First-principles data

| crystal | space group | case | functional | mean atomic volume [Å³/atom] | observed |
|---|---|---|---|---|---|
| HfO4Sn | Cmmm, orthorhombic | -0.75% biaxial strain in the (100) plane | BEEF-vdW | 12.6 | - |
| zinc telluride (ZnTe) | - | -1.2% uniaxial strain along [110] | SG4 | 27.7 | unstrained ZnTe (F-43m): volume = 28.22 Å³/atom (diffraction) |
| Al5Mg | P-6m2, hexagonal | - | PBEsol+D3 | 16.8 | - |
| AuGeTe4 | C2/m, monoclinic | -1.2% biaxial strain in the (010) plane | GGA-PBEsol | 25.6 | - |
| Br2Cl2KPdRb | P2/m, monoclinic | - | HSE | 34.3 | - |
| N2SSc4Sn | P-6m2, hexagonal | - | r²SCAN | 15.7 | - |
| HgPb3Sn2Te6 | C2/m, monoclinic | - | MACE-MPA-0 (machine-learned potential) | 33.4 | - |
| L12 NiPt3 | Pm-3m, cubic | - | GGA-PBEsol | 14.0 | - |